GaIn$_4$La$_5$ (P4/mmm) / r²SCAN / L*: 83 / redness (a*): -5 / CIELAB b*: 2 / CIE 1976 a,b chroma: 5
Al$_2$IrBa (R3m) / r²SCAN / C$_{abs}$/V of a small sphere in water (400–700 nm): 33 μm²/μm³ / C$_{abs}$/V of a small sphere in water (700–1350 nm): 6.2 μm²/μm³
Zr4RhSi (P4/mcc) / r²SCAN / formation enthalpy: -0.7 eV/atom
LaZnAsO (R-3m) / r²SCAN / V$_{zz}$ at the La nucleus: -0.48 ×10²¹ V/m² / η of the EFG at La: 0.00 / La NQCC (absolute value): 2.41 MHz / highest zero-field quadrupole resonance frequency of the La nuclei: 0.516 MHz / V$_{zz}$ at the Zn nucleus: 2.28 ×10²¹ V/m² / η of the EFG at Zn: 0.00
Mg2FeV3O11 (P-1) / r2SCAN+U / formation enthalpy: -2.5 eV/atom
MgLa$_2$N$_2$ (I4/mmm) / r²SCAN (remark: metallic, and in good metals electrons carry most of the heat) / electronic thermal conductivity from the Wiedemann–Franz law at room temperature: 7.8 W/m-K / bulk-to-shear modulus ratio: 1.64 / longitudinal sound velocity v$_L$: 5.44 km s⁻¹ / shear wave velocity: 3.16 km s⁻¹ / mean sound velocity v$_m$: 3.50 km s⁻¹ / θ$_{Debye}$: 388 K / glass limit of κ$_{lat}$: 0.90 W/m-K
Ga$_3$AuLa$_2$ (Pmm2) / r²SCAN / ε″ (interband, 3 eV): 9.2 / ε″ (interband, 5 eV): 10
In$_2$Co (P4/mmm) / r²SCAN / atomic volume: 20 Å³/atom; vs observed: In2Co (Fddd): volume 18.46 Å³/atom (diffraction)
Mn$_2$SrCsCl$_8$ (P-3) / r2SCAN+U+rVV10 / Mn magnetic moment: 4.03 μB
orthorhombic Cs2ZnSe2 (cesium zinc selenide) (Ibam) / r2SCAN with spin–orbit coupling / valence-band spin splitting: 0.00 meV / valence-band linear Rashba/Dresselhaus spin-splitting coefficient: 0.00 eV Å / SOC-induced conduction-band spin splitting: 0.00 meV / spin-splitting strength α in the conduction band: 0.00 eV Å
AgSiTeO$_6$ (C2/c) / r²SCAN / effective hole mass 2° away from the [10−1] direction: 1.3 mₑ / hole effective mass along b: 1.9 mₑ / valence-band hole effective mass at an angle of 24° to the reciprocal axis a*: 15 mₑ
LuGdS$_3$ (Cmcm) / r²SCAN / mean Bader effective charge Q$_B$ of Gd: 1.95 e / mean Bader effective charge Q$_B$ of Lu: 1.98 e / mean Bader effective charge Q$_B$ of S: -1.31 e